Simulation summary

[r²SCAN] SrCeN2 (Pmmn): average volume per atom = 17.2 Å3/atom [observed: SrCeN2 (R-3m): volume = 17.00 Å³/atom (diffraction)]
[GGA-PBEsol] barium technetium phosphide (BaTcP) (P4/nmm): average volume per atom = 26.7 Å3/atom
[GGA-PBE] nickel copper telluride (Ni₅CuTe₂) (I4/mmm): average volume per atom = 16.7 Å3/atom
[r²SCAN] ScB₂C (Pbam): average volume per atom = 9.3 Å3/atom
[r2SCAN+U] potassium nickel fluoride (K₂Ni₂F₉) (P3̄m1): average volume per atom = 13.8 Å3/atom
[r²SCAN] U₂PS (C2/c): average volume per atom = 22.4 Å3/atom
[r²SCAN] hollandite-type Ru₄KO₈: average volume per atom = 11.8 Å3/atom [observed: volume = 11.75 Å³/atom (diffraction)]
[r2SCAN+rVV10] magnesium aluminum selenide (MgAl₂Se₄) (I4̄): average volume per atom = 25.1 Å3/atom
[GGA-PBEsol] NiFe2Se3 (Pmmn): average volume per atom = 18.0 Å3/atom
[r²SCAN] Na4Cu2S3 (Cm): average volume per atom = 23.1 Å3/atom
[r2SCAN+rVV10] intermetallic TiMnBe (Cmcm): average volume per atom = 12.4 Å3/atom
[HSE] Zn3As2 (P42/nmc): average volume per atom = 20.6 Å3/atom [observed: Zn3As2 (Pn-3m): volume = 19.61 Å³/atom (diffraction)]
[r²SCAN] Zn₂AgBS₄ (I4̄): average volume per atom = 18.0 Å3/atom
[r2SCAN+U+rVV10] rubidium silver iron chloride (Rb₂AgFeCl₆) (R3̄m): average volume per atom = 26.2 Å3/atom
[r²SCAN] Na₂Li₃N₁₅ (C2/m): average volume per atom = 12.1 Å3/atom
[GGA-PBE] KMnF4 (P-1): average volume per atom = 17.8 Å3/atom [observed: KMnF4 (P21/c): volume = 14.15 Å³/atom (293 K, diffraction)]